First-principles data

crystal  space group  system  theory  remark  result  experiment
HfGeO4  Cmmm  -  DD-PBE0  -  calculated band gap E_g 3.76 eV  -
CuAu-type copper indium diselenide  -  +3% biaxial strain parallel to (001)  PET-OMAD-S+D3(BJ) (machine-learned potential)  -  E_strained − E_unstrained 6.910 meV per atom; mean biaxial stress (tension positive) 1.582 GPa  -
K3YV2O8  P-3m1  in the unit cell of K3ScV2O8  DSH  -  calculated minimum direct band gap 7.351 eV  -
Hg2SeTe  P3m1  +2.25% [1-100] uniaxial strain, lateral dimensions fixed  PET-OMAD-S (machine-learned potential)  -  lowest optical phonon frequency at Γ (imaginary shown as negative) 15.02 cm^-1  -
Ag5In  P-62m  -  PBEsol  -  D(E) averaged from about 0.2 eV below to about 0.2 eV above E_F 0.278 states/eV per atom; Hill-averaged shear modulus G_H 26.33 GPa; VRH Young's modulus 73.15 GPa; C11 147.0 GPa; C12 108.2 GPa; C13 74.69 GPa  -
Na6Al2As3P  Cm  -  r2SCAN  -  maximum zone-centre phonon frequency ω_max of the modelled cell 386.1 cm^-1; energy relative to the composition-weighted average of Na3AlAs2 and Na3AlP2 in their Ibam forms 0.729 meV per atom  -
CaSnN2O8  C2/m  -  PBEsol  doubtful  harmonic average of the effective mass of holes over crystal directions 1.761 m₀  -
Cd4HgSSe4  R3m  +1.6% biaxial strain in (0001), no Poisson relaxation  Stillinger-Weber (force field)  -  E_strained − E_unstrained 5.594 meV per atom; mean biaxial stress (tension positive) 2.003 GPa  -
Mg2Hf5Zr3Zn2  Imm2  -  HSEsol  -  volume 21.0 Å^3/atom  -
Pb2FeO2F2  I4/mmm  -  r2SCAN+rVV10  -  volume 15.3 Å^3/atom  -
Sc3GaAl2N6  P3m1  -  PBEsol  -  C33 212.9 GPa; C44 64.09 GPa; Poisson's ratio (Voigt–Reuss–Hill average) 0.326; polycrystalline longitudinal sound velocity 8.107 km/s; transverse sound velocity v_t of the polycrystalline aggregate 4.115 km/s; θ_D from the mean sound velocity 593.0 K  -
InGa2AlSb2As2  Cm  -3% [001] uniaxial strain, lateral dimensions fixed  SevenNet-0 (machine-learned potential)  -  lowest optical phonon frequency at Γ (imaginary shown as negative) 49.85 cm^-1  -
zinc metatitanate  P-1  -  HSE06+BSE  -  binding energy E_bind of the lowest momentum-direct exciton 1.211 eV; first bright exciton energy E_X 4.152 eV; refractive index at λ = 589 nm from the Bethe–Salpeter equation 2.057  -
Cs2Na2HgP2  R-3m  -  PET-OMat-S+D3(BJ) (machine-learned potential)  -  Hill-averaged shear modulus G_H 3.84 GPa; VRH Young's modulus 10.55 GPa; C11 25.59 GPa; C12 8.47 GPa; C13 11.45 GPa; C33 14.57 GPa  -
MgHf2Zr  P4mm  -  PBEsol  -  intrinsic resistivity at 300 K 39.9 μΩ·cm  -
B4AlSb3As2  Imm2  -  r2SCAN  -  volume 18.1 Å^3/atom  -
gallium oxide  R3m  -  SCAN+rVV10  -  volume 10.2 Å^3/atom  Ga2O3 (C2/m): volume = 10.44 Å³/atom (273 K, diffraction)
zinc hexafluorosilicate  Fm-3m  -  AFQMC  -  atomisation energy per atom 4.504 eV atom⁻¹  -
LiAu2ZnAl  P3m1  -  SevenNet-0 (machine-learned potential)  without LO-TO splitting  highest Γ-point phonon frequency 303 cm^-1  -
Bi2TaNbO8  P2  -  optPBE-vdW  -  harmonic average of the effective mass of holes over crystal directions 0.892 m₀; Hill-averaged shear modulus G_H 49.97 GPa; VRH Young's modulus 130.3 GPa; maximum zone-centre phonon frequency ω_max of the modelled cell 730.6 cm^-1; energy relative to the composition-weighted average of BiNbO4 and BiTaO4 in their P2/c forms 0.434 meV per atom; Poisson's ratio (Voigt–Reuss–Hill average) 0.304  -
SrMg2N2  P-3m1  uniaxially strained by -0.75% along [1-100]  r2SCAN  -  lattice parameter a 3.592 Å; unit-cell edge length c 6.358 Å; crystal density 3.822 g cm⁻³; mean NN distance 2.264 Å; shortest N–X distance (X in the first shell) 2.148 Å; longest N–neighbour distance in the first coordination sphere 2.220 Å  unstrained SrMg2N2 (P-3m1): a = 3.622, c = 6.359 Å
Mg2Y2AgAu3  I4mm  -  vdW-DF  -  volume 21.3 Å^3/atom  -
cesium bismuth bromide  P-3m1  -1.5% biaxial strain parallel to (0001)  HSE06  -  strain perpendicular to the (0001) plane 1.165 %  -
Ga3AlSb4  P-4m2  -  r2SCAN  -  volume 29.0 Å^3/atom  -
NaBaSF  P4/nmm  -  r2SCAN  without LO-TO splitting  highest Γ-point phonon frequency 322 cm^-1  -
Li2TeIBr5  Cm  uniaxially strained by +1% along [100]  r2SCAN+D3(BJ)  -  lowest optical phonon frequency at Γ (imaginary shown as negative) 58.72 cm^-1  -
TaWSi2  Amm2  -  WC  -  D(E) averaged from about 0.2 eV below to about 0.2 eV above E_F 0.565 states/eV per atom; average v_F 3.549 10⁵ m/s  -
SiGe  Imm2  -0.8% biaxial strain parallel to (001)  GFN1-xTB (tight binding)  -  calculated band gap E_g 0.00 eV  Si0.5Ge0.5 (alloy, amorphous): optical gap = 1.45 eV (film, hydrogenated a-Si,Ge:H, about 50 at.% Ge, glow discharge, Tauc plot)
Zr4Ti2AgIn  Pm  -  r2SCAN  -  calculated band gap E_g 0.00 eV  -
AgHg2BTe4  I-4  -  PET-OMat-S (machine-learned potential)  -  volume 30.6 Å^3/atom  -
TiCu2Ga  Fm-3m  -  r2SCAN  -  intrinsic resistivity at 300 K 18.2 μΩ·cm  -
Cd2As3P  C2  -  r2SCAN  -  formation energy from the elements -0.15 eV atom⁻¹  -